First-principles data

At the DFT-PBE level, Al₃AuLa in I4mm shows a ΔHf of -0.67 eV/atom.
According to TPSS, Al₄PAs₃ in Pmm2 (remark: doubtful: it includes the strain energy of another functional's geometry) has a ΔHf of -0.52 eV/atom.
At the DFT-PBE level, GaSn4 in Ccce (remark: doubtful: it includes the strain energy of another functional's geometry) shows a ΔHf of 0.10 eV/atom.
In experiments on HfSiO4 (hafnon (zircon structure), I41/amd), the formation enthalpy is -2050.6 kJ/mol (298 K, drop solution calorimetry). According to revTPSS, HfSiO4 in P2 (remark: doubtful: it includes the strain energy of another functional's geometry) has a ΔHf of -3.00 eV/atom.
At the rSCAN level, SnMg₆Sb in Amm2 (remark: doubtful: it includes the strain energy of another functional's geometry) shows a ΔHf of -0.09 eV/atom.
At the DFT-r2SCAN level, BTaO4 in I41/amd (remark: doubtful: it includes the strain energy of another functional's geometry) shows a ΔHf of -2.96 eV/atom.
At the DFT-r2SCAN level, AlBa₃PO₇ in P6₃mc shows a ΔHf of -3.07 eV/atom.
At the DFT-r2SCAN level, CsSn4As3 in P4/mmm (remark: doubtful: it includes the strain energy of another functional's geometry) shows a ΔHf of 0.00 eV/atom.
Experimentally, SrSi2 (I41/amd) has a formation enthalpy of -120.9 kJ/mol (298 K, Knudsen effusion mass spectrometry and weight loss). According to r2SCAN+D4, SrSi₂ in R3̄m (remark: doubtful: it includes the strain energy of another functional's geometry) has a ΔHf of -0.40 eV/atom.
According to DFT-PBEsol, VNbC₂ in R3̄m has a ΔHf of -0.53 eV/atom.
At the PET-OMat-S (machine-learned potential) level, Ga₂Te₅ in I4/m shows a ΔHf of -0.25 eV/atom.
At the DFT-PBE level, Co₄WTi in F4̄3m (remark: doubtful: it includes the strain energy of another functional's geometry) shows a ΔHf of -0.07 eV/atom.
When YTaO4 (P2/c) is measured, the formation enthalpy is -2067 kJ/mol (M' monoclinic, powder, 298 K, oxide melt solution calorimetry with literature oxide enthalpies). According to DFT-PBEsol, M'-YTaO4 in P2/c has a ΔHf of -3.37 eV/atom.
At the revTPSS level, ZrTa7Si8 in Pmmm (remark: doubtful: it includes the strain energy of another functional's geometry) shows a ΔHf of -0.36 eV/atom.
At the DFT-PBE level, Ge₅C₃ in P3m1 shows a ΔHf of 0.57 eV/atom.
According to PET-OMat-S (machine-learned potential), ReMnSr₂Sb₄ in I4̄m2 has a ΔHf of -0.32 eV/atom.
At the PET-OMat-S (machine-learned potential) level, Zn₃Pb₂S₄Se in Imm2 shows a ΔHf of -0.57 eV/atom.
At the DFT-PBE level, H2PbCr2As2O10 in C2/m shows a ΔHf of -1.43 eV/atom.
At the DFT-PBEsol level, V₃WO₈ in C2/m shows a ΔHf of -2.35 eV/atom.
According to DFT-PBE, Hf3TiCN3 in I4mm has a ΔHf of -1.53 eV/atom.
According to DFT (LDA), WNb₂TaO₈ in Cmm2 has a ΔHf of -2.73 eV/atom.
At the MACE-MPA-0 (machine-learned potential) level, SnMg₂SiN₄ in Pc shows a ΔHf of -0.78 eV/atom.
According to WC, BaSrZr2O6 in I-42m (remark: doubtful: it includes the strain energy of another functional's geometry) has a ΔHf of -3.52 eV/atom.
At the WC level, SnIn₂Ag₉ in P3̄m1 shows a ΔHf of -0.03 eV/atom.
At the PET-OMat-S (machine-learned potential) level, NiCo in R3̄m shows a ΔHf of 0.01 eV/atom.
When TcO2 (P21/c) is measured, the formation enthalpy is -431 kJ/mol. At the DFT-PBE level, MoO2-type TcO₂ shows a ΔHf of -1.44 eV/atom.
At the DFT (LDA) level, MoNbSSe₃ in P3m1 shows a ΔHf of -0.87 eV/atom.
According to DFT-PBEsol, AgPd₂Ti in Fm3̄m has a ΔHf of -0.36 eV/atom.
At the DFT (LDA) level, Ge₂Ga₂Te₅ in P3̄m1 shows a ΔHf of -0.14 eV/atom.
According to SevenNet-0+D3(BJ) (machine-learned potential), Zr₂SrCaO₆ in Cmmm has a ΔHf of -3.31 eV/atom.
According to DFT (LDA), GaIn₂ScN₄ in Cm (remark: doubtful: it includes the strain energy of another functional's geometry) has a ΔHf of -0.70 eV/atom.
Measurements on GeO2 (P3221) find a formation enthalpy of -551 kJ/mol, or -1.904 eV/atom (hexagonal, 298 K). According to DFT-r2SCAN, alpha-quartz GeO₂ in P3₂21 (remark: doubtful: it includes the strain energy of another functional's geometry) has a ΔHf of -1.75 eV/atom.